Cu3O4 (space group Imma) | DFT (r2SCAN) | ρ_calc: 6.11 g/cm³ | energy relative to competing phases: 50 meV per atom | atomization energy per atom: 3.91 eV atom⁻¹ | DOS at E_F: 0.18 per eV per atom
CsRbFe4O8 (space group R3) | DFT (r2SCAN) | net magnetic moment μ: 0.14 Bohr magnetons per atom
Mn5TiN4 (space group P4/mmm) | DFT (r2SCAN) | E_form: -0.82 eV atom⁻¹
U2Ir2Ge3Sb (space group Immm) | DFT (PBE) | V/N: 20.2 Å^3/atom
CsPd2P2 (space group C2/m) | r2SCAN+rVV10 | net magnetic moment μ: 0.00 Bohr magnetons per atom
Nb2O2F3 (space group C2/c) | DFT (r2SCAN) (remark: the magnetic order is undecided) | net magnetic moment μ: 0.00 Bohr magnetons per atom
SrLu2O2F4 (space group Pm) | hybrid DFT (HSE06) | calculated minimum direct band gap: 5.42 eV
NH4SnI5 (space group P-42m), start: HSE06 | GW (G0W0 from HSE06) | calculated bandgap: 2.67 eV
LiMgPtSb (space group F-43m) | DFT (PBE) | V/N: 17.5 Å^3/atom
LiPmF4 (space group I41/a) | DFT (r2SCAN) | ρ_calc: 4.94 g/cm³ | energy relative to competing phases: 19 meV per atom
Cs2TlBi (space group Fm-3m) | DFT (r2SCAN) | net magnetic moment μ: 0.00 Bohr magnetons per atom
FrCsPdBr4 (space group C2/m) | r2SCAN+rVV10 | calculated minimum direct band gap: 0.98 eV
KMo2Br7 (space group Cmcm) | r2SCAN+rVV10 | E_form: -1.00 eV atom⁻¹
Y12Pd2Cd3 (space group I4/mmm) | DFT (r2SCAN) | V/N: 28.3 Å^3/atom
Mg5Cr2O7 (space group P3m1) | r2SCAN+U | E_form: -2.63 eV atom⁻¹
CuGa2O4 (space group I41/amd) | r2SCAN+rVV10 | ρ_calc: 6.26 g/cm³ | energy relative to competing phases: 64 meV per atom | atomization energy per atom: 4.78 eV atom⁻¹; vs expt.: CuGa2O4 (spinel, Fd-3m): density 6.17 g/cm³ (X-ray density)
MgZrNi4 (space group F-43m) | a calculation of the electrons' pair interaction (RPA screening on LDA's bands, with Morel-Anderson retardation) | μ* (ħω_ph = 25 meV): 0.07
Li2Mn(NH2)N (space group P-421m) | r2SCAN+rVV10 | ρ_calc: 2.76 g/cm³ | energy relative to competing phases: 52 meV per atom | atomization energy per atom: 3.56 eV atom⁻¹
Ag2Se (space group P212121) | HSEsol | V/N: 19.4 Å^3/atom; vs expt.: volume 19.80 Å³/atom (diffraction)
Nb4AuCd (space group Cmmm) | DFT (r2SCAN) | modulus of rigidity: 58 GPa | Young's modulus (Y): 156 GPa
spinel MgSc2S4 | DFT (PBE) | V/N: 21.9 Å^3/atom; vs expt.: volume 21.43 Å³/atom (diffraction)
CaCrO3 (space group Pnma) | DFT (r2SCAN) | V/N: 10.4 Å^3/atom
Ni7Al2O10 (space group P-3m1) | r2SCAN+U | E_form: -1.74 eV atom⁻¹
YCuO3 (space group R-3c) | DFT (r2SCAN) | highest magnetic moment on any atom: 0.77 μB | saturation magnetization: 0.00 T | energy by which FM order is favored over the best competing order: -131 meV per magnetic atom
Sr2Pd3O8 (space group C2/m) | DFT (PBE) | ρ_calc: 5.60 g/cm³ | atomization energy per atom: 4.27 eV atom⁻¹
CeIrPt2Si2 (space group Cmmm) | DFT (PBE) | E_form: -0.84 eV atom⁻¹
Ni12Fe11TiO32 (space group R3m) | r2SCAN+U | E_form: -1.56 eV atom⁻¹
NaMnO4 (space group Imma) | DFT (r2SCAN) | net magnetic moment μ: 0.00 Bohr magnetons per atom
Zr2TiAl4Si3 (space group Cmmm) | DFT (PBE) | V/N: 16.7 Å^3/atom
KAlF4 (space group P4/mbm) | DFT (r2SCAN) | E_form: -3.65 eV atom⁻¹
KOsO3 (space group R-3m) | DFT (r2SCAN) | ρ_calc: 6.74 g/cm³ | energy relative to competing phases: 45 meV per atom | atomization energy per atom: 4.93 eV atom⁻¹
MnTaBr6 (space group Pnnm) | r2SCAN+U+rVV10 (remark: the magnetic order is undecided) | highest magnetic moment on any atom: 4.45 μB | saturation magnetization: 0.20 T | energy by which FM order is favored over the best competing order: 0.3 meV per magnetic atom